DFT results

r2SCAN+rVV10 predicts that the (001) facet of orthorhombic Ce₄Ni₃N₇ (Immm) (ISPIN = 1) has a surface energy γ of 1.54 J/m^2.
r2SCAN gives the (101̄4) facet of rhombohedral Ag₃Au₂Zn₂ (R3̄m) a surface energy γ of 0.89 J/m^2.
PBEsol gives the (0001) surface of Ni2AlSn2 (P-3m1) (no spin) a surface energy γ of 0.24 J/m^2.
r2SCAN predicts that Gd2VO2Se2 (R-3m) has a V/N of 18.3 Å³/atom.
r2SCAN+rVV10 predicts that monoclinic In₂₂TcSiAs₈Te₂₄ (Cm) has a theoretical density of 5.63 g cm⁻³, a formation energy with respect to competing phases of 75 meV atom⁻¹, a cohesive energy (E_coh) of 3.08 eV/atom and a DOS at the Fermi level of 0.00 per eV per atom.
r2SCAN predicts that a neutral vacancy on the Ca sublattice in orthorhombic CaRh₃Si₂ (Imma) has a net moment change per monovacancy (ΔM_vac) of 0.00 μ_B.
the study of a defect (r2SCAN, along one configuration coordinate) gives a Te substitutional on I in orthorhombic Li₂CuI₃ (Cmc2₁) a width of the acceptor-related luminescence band at room temperature of 0.30 eV and a total Huang-Rhys (HR) factor of the defect centre of 8.4.
r2SCAN gives the (101̄3) facet of trigonal CeThO₄ (P3̄m1) a surface energy γ of 0.97 J/m^2.
r2SCAN predicts that Nd4CuAl3O12 (P-1) has a theoretical density of 7.01 g cm⁻³ and a formation energy with respect to competing phases of 27 meV atom⁻¹.
r2SCAN predicts that tetragonal LiBS₂ (I4̄2d) has a compression modulus of 74 GPa.
r2SCAN+rVV10, without spin-orbit coupling, averaged at 300 K, over all directions predicts that cubic AsS₃ (I2₁3) has a mean hole effective mass mh* of 2.92 mₑ.
r2SCAN predicts that hexagonal ZrRe₄N₈ (P6₃/mmc) has a V/N of 11.5 Å³/atom.
HSE06 gives triclinic AgCuMgSiTe₃Se (P1) a theoretical bandgap of 1.83 eV.
r2SCAN+rVV10 predicts that triclinic Nd₈Y₄Mg₄O₂₀BrCl₃ (P1) has an E_f of -3.45 eV/atom.
r2SCAN gives triclinic Ag₄AuRu₃(SO₄)₈ (P1̄) a theoretical density of 4.50 g cm⁻³, a cohesive energy (E_coh) of 4.19 eV/atom and a DOS at the Fermi level of 0.111 per eV per atom.
r2SCAN gives the (112̄2) facet of trigonal V₂C (P3̄1m) a surface energy γ of 3.19 J/m^2.
r2SCAN+rVV10 gives cubic RbNaInAlF₆ (F4̄3m) an E_f of -3.20 eV/atom.
r2SCAN gives a neutral vacancy on the Gd sublattice in trigonal GdNi₃ (P3m1) a net moment change per monovacancy (ΔM_vac) of -9.22 μ_B.
r2SCAN gives the (001) surface of Ho3Pt2 (C2/m) an E_vac − EF of 3.43 eV.
r2SCAN gives orthorhombic NaNi₃₄Zn₂₃GaGe₅ (Cmmm) a V/N of 11.7 Å³/atom.
r2SCAN predicts that trigonal Y₃Cd₂Ga₄Ge₂ (P3̄m1) has a theoretical density of 6.32 g cm⁻³, a formation energy with respect to competing phases of 35 meV atom⁻¹, a cohesive energy (E_coh) of 3.64 eV/atom and a DOS at the Fermi level of 0.26 per eV per atom.
HSE06 predicts that monoclinic CaBeSi₂P₄ (Pc) has an E_f of -0.45 eV/atom.
HSE06 predicts that monoclinic KSbP₂S₆ (P2₁) has a theoretical minimum direct energy gap of 3.17 eV and a theoretical band gap with SOC of 3.09 eV. In the lab, KSbP2S6 (P21) shows a band gap of 2.9 eV (powder, 295 K, UV-vis diffuse reflectance).
PBEsol gives orthorhombic Hf₂TiTa₂OsAu₂ (Pmma) a modulus of rigidity (G) of 65 GPa and a Young's modulus (Y) of 176 GPa.